DFT results

Experimentally, ReSi (P213) has a = 4.774 Å. When B20 ReSi is calculated with r2SCAN+D4, the lattice constant a is 4.757 Å.
In the lab, WB (I41/amd) shows a = 3.115, c = 16.92 Å (α-MoB type, tetragonal). When MoB-type WB is calculated with vdW-DF3-opt2, the lattice constant a is 3.133 Å and the lattice constant c is 16.922 Å.
In experiments on BaFeSi4O10 (P4/ncc), a = 7.516, c = 16.077 Å (diffraction). When BaFeSi4O10 (space group P4/ncc) is calculated with optB86b-vdW, the lattice constant a is 7.552 Å and the lattice constant c is 16.203 Å.
In the lab, Ba4Ga4SnSe12 (P-421c) shows a = 13.607, c = 6.51 Å (153 K, diffraction). When Ba4Ga4SnSe12 (space group P-42_1c, #114) is calculated with rev-vdW-DF2, the lattice constant a is 13.728 Å and the lattice constant c is 6.477 Å.
In the lab, GdAs (Fm-3m) shows a = 5.86 Å (NaCl structure). We ran revPBE+D3 on GdAs (space group Fm-3m, #225) and found that its lattice constant a is 5.781 Å.
In experiments on CsCu2I3 (Cmcm), a = 10.548, b = 13.172, c = 6.097 Å (diffraction, on the paper's own axes). We ran vdW-DF3-opt2 on CsCu2I3 (space group Cmcm, #63) and found that its lattice constant a is 10.006 Å, its lattice constant b is 13.031 Å and its lattice constant c is 6.219 Å.
Measurements on ScIr (Pm-3m) find a = 3.205 Å (CsCl type). We ran BLYP on B2 ScIr (space group Pm-3m, #221) and found that its lattice constant a is 3.272 Å.
In experiments on Li2BeF4 (R-3), a = 13.29, c = 8.91 Å (Be2SiO4 type, single crystal, hexagonal cell, single-crystal X-ray diffraction). We ran optB86b-vdW on Li2BeF4 (space group R-3) and found that its lattice constant a is 13.376 Å and its lattice constant c is 8.963 Å.